First-principles data

BiSr₂BaI₃ (P3₁21) | HSE06 | calculated bandgap energy: 1.69 eV
Cd₃Cs₂S₄ (Pnma) | DD-RSH-CAM with spin-orbit coupling | calculated bandgap energy: 3.79 eV
BiAgOs₂Hf₃ (I4/mmm) | r²SCAN | calculated bandgap energy: 0.00 eV
Ca3TeO6 (P21/c) | HSE06 | calculated bandgap energy: 5.58 eV
orthorhombic HfCaO₃ | HSE06 | calculated bandgap energy: 6.15 eV
NaBC (Cmce) | GW (G0W0 from r2SCAN) | calculated bandgap energy: 1.24 eV
AlGa₃Cu₄Te₈ (P4̄) | HSE06 | calculated bandgap energy: 1.11 eV [lab value: CuAl0.25Ga0.75Te2 (alloy, I-42d): band gap 1.34 eV (nanostructure)]
Tl₂Ti₇B₁₂ (P6̄m2) | r²SCAN | calculated bandgap energy: 0.00 eV
TaGaCs₂Se₄S (C2/m) | DD-r2SCANH with spin-orbit coupling | calculated bandgap energy: 3.25 eV
CaTm2Ru2 (I4/mmm) | r²SCAN (remark: 4f levels left out) | calculated bandgap energy: 0.00 eV
IrSrO₃ (Pnma) | HSE06 | calculated bandgap energy: 0.00 eV [lab value: band gap 0 eV (a metal, no gap)]
SmBS₃ (Pna2₁) | HSE06 (remark: 4f levels left out) | calculated bandgap energy: 3.32 eV
SiC (P42/mnm) | r²SCAN | calculated bandgap energy: 2.44 eV [lab value: SiC (α (hexagonal), P63mc): band gap 2.9 eV]
Ta₃Pr₃N₈ (P2₁/c) | HSE06 (remark: 4f levels left out) | calculated bandgap energy: 0.42 eV
Os₃Re (P6₃/mmc) | r²SCAN | calculated bandgap energy: 0.00 eV
Al₂₉In₆P₃₆H₃ (P3m1) | HSE06 | calculated bandgap energy: 2.52 eV